With r2SCAN+rVV10, we obtain for BiMoS3 (P-3, trigonal) a density of 5.92 g/cm³, an energy above competing phases of 74 meV/atom, a cohesive energy of 4.23 eV/atom and a states at Fermi level of 0.12 per eV per atom.
With DFT (r2SCAN), we obtain for HfSn3 (C222, orthorhombic) a magnetic moment of 0.0 μB/atom.
Calculations on Cl2Mo5O14 (Cm, monoclinic) with r2SCAN+rVV10 yield a bulk modulus of 40 GPa.
With DFT (r2SCAN), we obtain for MgFeAlTe4 (P3m1) a formation energy of -0.5 eV/atom.
Calculations on CoCs2O3 (Cmcm, orthorhombic) with DFT (r2SCAN) yield a volume of 22 Å³/atom.
Calculations on FeMn3N4Ti (Cmm2, orthorhombic) with DFT (r2SCAN) yield a calculated band gap of 0.2 eV.
Calculations on CoN2Ti (P3m1, trigonal) with DFT (r2SCAN) yield a largest atomic moment of 1.95 μB, a magnetisation of 0.00 T, a size of the spin polarisation at Fermi level of 0.00 % and a lead of parallel spins over the best other order of -50 meV per magnetic atom.
Calculations on DyVO4 (I41/a) with hybrid DFT (HSE06) (remark: 4f levels left out) yield a calculated least direct gap of 4.36 eV. In experiments on DyVO4 (I41/amd), the band gap is 3.65 eV (powder, diffuse reflectance).
With DFT (r2SCAN), we obtain for Zn2MoO5 (C2/c) a volume of 12 Å³/atom.
Calculations on Co5Ga2HfMoZn (C2/m, monoclinic) with DFT (r2SCAN) yield a shear modulus of 87 GPa and a Young's modulus of 224 GPa.
Calculations on LiSm2Te5Y (C2/m, monoclinic) with DFT (r2SCAN) yield a volume of 34 Å³/atom.
Calculations on the (105) surface plane of BiO2Zr2 (I4/mmm, tetragonal) with DFT (r2SCAN) yield a surface energy of 0.9 J/m2.
Calculations on Cr3CoNiSiC (F-43m) (double counting: fixed, bands: r2scan, kelvin: 600) with r2SCAN+DMFT at 600 K with a fixed double counting, paramagnetic yield a paramagnet's gap by DMFT of 0.0 eV, a paramagnet's largest lasting local moment along one axis by DMFT of 0.80 μB and a largest instantaneous local moment along one axis by DMFT of 2.15 μB.
Calculations on NiAs-type MnSe with DFT (r2SCAN) yield a shear modulus of 33 GPa and a Young's modulus of 86 GPa.
Calculations on BiS3Sb (R3m, rhombohedral) with r2SCAN+rVV10 yield a magnetic moment of 0.0 μB/atom.
Calculations on As2PdS4 (P2_1/c, monoclinic) with r2SCAN+rVV10 yield a formation energy of -0.1 eV/atom.